Simulation summary

Task: estimate the r2SCAN+D4 result for InGaSe2 (R3m).
Answer: calculated VBM–CBM gap 0.75 eV

Task: estimate the HSE06@PBE result for SnGeSb₄Te₈ (#10) (remark: doubtful: the step to a band edge, which was taken from another method's bands, may not hold here).
Answer: calculated VBM–CBM gap 0.45 eV

Q: What does r²SCAN give for ZrGeO4 (C2/m)?
A: The calculated VBM–CBM gap is 4.34 eV.

Task: estimate the PBEsol result for the rubidium lanthanum sulfide RbLaS₂ (#166).
Answer: calculated VBM–CBM gap 2.50 eV
When RbLaS2 (R-3m) is measured, the band gap is 3.84 eV (doped, band edge in photoluminescence excitation).

Task: estimate the PBE result for Ta₂GeSe (#44).
Answer: calculated VBM–CBM gap 0.00 eV

Task: estimate the LDA result for the (0 0 1) face of Al (aluminium) (#225) (film 4.0 angstroms in thickness).
Answer: calculated VBM–CBM gap 0.00 eV
Experiment gives bulk Al (Fm-3m) a band gap of 0 eV (a metal, no gap).

Task: estimate the LDA result for the (0001) face of Lu (lutecium) (#194) (film 13.4 angstroms in thickness).
Answer: calculated VBM–CBM gap 0.00 eV
Experimentally, bulk Lu (P63/mmc) has a band gap of 0 eV (a metal, no gap).

Q: What does PBE give for a (110) slab of TaC (tantalum monocarbide) (t ≈ 8 Å, outermost Ta atoms replaced with Hf)?
A: The calculated VBM–CBM gap is 0.00 eV.

Task: estimate the HSE06 result for CrNbSe4 (Pmn21).
Answer: calculated VBM–CBM gap 0.00 eV

Task: estimate the r²SCAN result for the (112̄0) face of NiAs-type nickel monoantimonide (film 5.9 angstroms in thickness).
Answer: calculated VBM–CBM gap 0.00 eV

Task: estimate the HSE06@PBE result for a sheet of SnGeSe2 (P21/m) (1 layer).
Answer: calculated VBM–CBM gap 1.23 eV

Q: What does rev-vdW-DF2 give for the (1 0 0) face of In₃Al₂As₂Sb₃ (#44) (film 8.9 angstroms in thickness)?
A: The calculated VBM–CBM gap is 0.74 eV.